Computed values

We ran r2SCAN on beta-NiGa and found that its formation energy is -0.38 eV/atom. Experimentally, it has a formation enthalpy of -89.81 kJ/mol (powder, 298 K, direct synthesis calorimetry).

We ran SevenNet-0 (machine-learned potential) on Mg<sub>2</sub>Ge<sub>2</sub>S<sub>3</sub>Se in #12 and found that its formation energy is -0.75 eV/atom.

We ran PBEsol on MgFePd<sub>6</sub> in #123 and found that its formation energy is -0.27 eV/atom.

We ran PET-MAD-S 1.6 (machine-learned potential) on AgAl in #221 and found that its formation energy is 0.05 eV/atom.

We ran PET-MAD-S 1.6 (machine-learned potential) on LaAg<sub>2</sub>AlPb in #107 (I4mm atomic arrangement with 50% mixed pairs) and found that its formation energy is -0.36 eV/atom.

We ran vdW-DF on TiTaNiGe5 in P4/mmm (remark: doubtful: it includes the strain energy of another functional's geometry) and found that its formation energy is 0.22 eV/atom.

When Rb<sub>4</sub>TlH<sub>5</sub> in #166 is calculated with r2SCAN, the formation energy is -0.11 eV/atom.

When MgMnBr6 in P312 is calculated with PBEsol, the formation energy is -0.95 eV/atom.

When Ta2TiSiC4 in P3m1 is calculated with TM, the formation energy is -0.04 eV/atom.

When IrMn7 in Fm-3m is calculated with r2SCAN (remark: doubtful: the cell isn't fully relaxed), the formation energy is 0.35 eV/atom.

We ran PBEsol on La<sub>2</sub>Ir<sub>4</sub>GeSi<sub>3</sub> in #115 and found that its formation energy is -1.00 eV/atom.

We ran r2SCAN on TiW<sub>4</sub>Si<sub>3</sub>C<sub>8</sub> in #156 and found that its formation energy is 0.21 eV/atom.

We ran r²SCAN+rVV10 on TaCoNi<sub>2</sub> in #123 and found that its formation energy is -0.24 eV/atom.

When ordered HgS<sub>0.8</sub>Te<sub>0.2</sub> in #82 is calculated with LDA, the formation energy is -0.21 eV/atom.

We ran PBEsol on Ni<sub>4</sub>IrPdGe<sub>2</sub> in #115 and found that its formation energy is -0.24 eV/atom.

We ran SCAN on sulvanite-type Cu<sub>3</sub>NbTe<sub>4</sub> (remark: doubtful: it includes the strain energy of another functional's geometry) and found that its formation energy is -0.08 eV/atom.

We ran SOGGA on Ba2CdB2O6 in R-3m and found that its formation energy is -2.48 eV/atom.

We ran r2SCAN on Ga3AlN3P in R3m and found that its formation energy is -0.60 eV/atom.

When PbSnSTe in #10 is calculated with PBEsol, the formation energy is -0.39 eV/atom.

We ran MACE-MPA-0 (machine-learned potential) on Nb<sub>2</sub>TiWC<sub>4</sub> in #156 and found that its formation energy is -0.10 eV/atom.

When La3Ru2Sn3 in C2/m is calculated with r2SCAN, the formation energy is -0.68 eV/atom.

We ran SCAN on PbWS<sub>2</sub>Se<sub>2</sub> in #164 (remark: doubtful: it includes the strain energy of another functional's geometry) and found that its formation energy is -0.04 eV/atom.

We ran MACE-MPA-0 (machine-learned potential) on InPt<sub>5</sub>Pd<sub>2</sub> in #139 and found that its formation energy is -0.19 eV/atom.

When WMo2CrC4 in Imm2 (Imm2 order with 67% unlike pairs) is calculated with PBEsol, the formation energy is -0.15 eV/atom.

When Cd4MnS4Se in I-4 (spins ferromagnetic) is calculated with N12 (remark: doubtful: it includes the strain energy of another functional's geometry), the formation energy is -0.48 eV/atom.

When Cr<sub>3</sub>Pt<sub>13</sub> in #38 is calculated with r2SCAN (remark: not the ground state), the formation energy is -0.22 eV/atom.

When Ni<sub>3</sub>Co<sub>4</sub>Pt<sub>3</sub> in #156 is calculated with PBEsol, the formation energy is 0.04 eV/atom.

When W<sub>2</sub>TiSi<sub>2</sub>C<sub>5</sub> in #156 is calculated with PBEsol, the formation energy is 0.23 eV/atom.

When FeCo3Pd4Ni6 in Pm is calculated with r2SCAN, the formation energy is 0.06 eV/atom.

We ran HSE06 on Ba4PtAg in C2/m and found that its formation energy is -0.43 eV/atom.

We ran r2SCAN on Pb2ZnTe3 in Immm and found that its formation energy is -0.37 eV/atom.

When Sc<sub>2</sub>FeRuCo<sub>4</sub>C<sub>2</sub> in #139 is calculated with SOGGA (remark: doubtful: it includes the strain energy of another functional's geometry), the formation energy is -0.31 eV/atom.